monoclinic ordered Cd0.25Zn0.75O in No. 6 (ε = +2% along [010], all other strain components zero) was studied in HSE06@PBE, where its calculated band gap equals 1.95 eV. Measurements on Cd0.25Zn0.75O (alloy, P63mc) find a band gap of 2.46 eV (film, near-band-edge luminescence).

orthorhombic ordered In0.5Ga0.5S in No. 23 was studied in DFT (PBE) (remark: doubtful: it includes the strain energy of another functional's geometry), where its formation enthalpy equals -0.44 eV per atom.

Zn2SeTe in P3m1 was studied in PET-OMat-S (machine-learned potential), where its min. optical phonon freq. at Γ (imag. as negative) equals 43.78 cm-1.

rhombohedral In4TeSe2S in No. 160 ((0001) in-plane biaxial strain of -2.25%, no out-of-plane cell relaxation) was studied in PBE+D3(BJ), where its orientationally averaged effective hole mass (harmonic average) equals 0.320 m₀, its strain energy per atom equals 8.331 meV atom⁻¹ and its avg. in-plane stress (+ = tension) equals -2.059 GPa.

Within r2SCAN meta-GGA, tetragonal Ba2HgFeS4 in No. 123 ((110) plane strained biaxially by +1%) is found to have a total magnetic moment per atom of 0.41 μB/atom.

L21 ZnCo2Ge was studied in r2SCAN meta-GGA (remark: doubtful), where its V/N equals 11.5 Å3/atom.

tetragonal ordered InP0.5As0.5 in No. 115 was studied in r²SCAN+D3(BJ), where its V/N equals 26.6 Å3/atom.

RuCoNiGe6 in Imm2 was studied in PET-OMat-S (machine-learned potential), where its formation enthalpy equals -0.13 eV per atom.

cuprite-type disilver oxide was studied in PET-MAD-S 1.6 (machine-learned potential), where its V/N equals 18.0 Å3/atom. As measured, it has a volume of 17.50 Å³/atom (diffraction).

Within MACE-MPA-0 (machine-learned potential), monoclinic NaIn in No. 12 is found to have a V/N of 27.6 Å3/atom. As measured, NaIn (Fd-3m) has a volume of 24.63 Å³/atom (diffraction).

An atomically thin sheet of MnBr2 (manganous bromide) (lattice parameters set to MnCl2 values) was studied in PBEsol+U, where its CBM depth below vacuum equals 3.31 eV.

Within DFT-LDA, rhombohedral ordered Si0.5Ge0.5 in No. 166 (+1.5% uniaxial deformation along [0001]) is found to have a mean ε_trans of -0.249 %.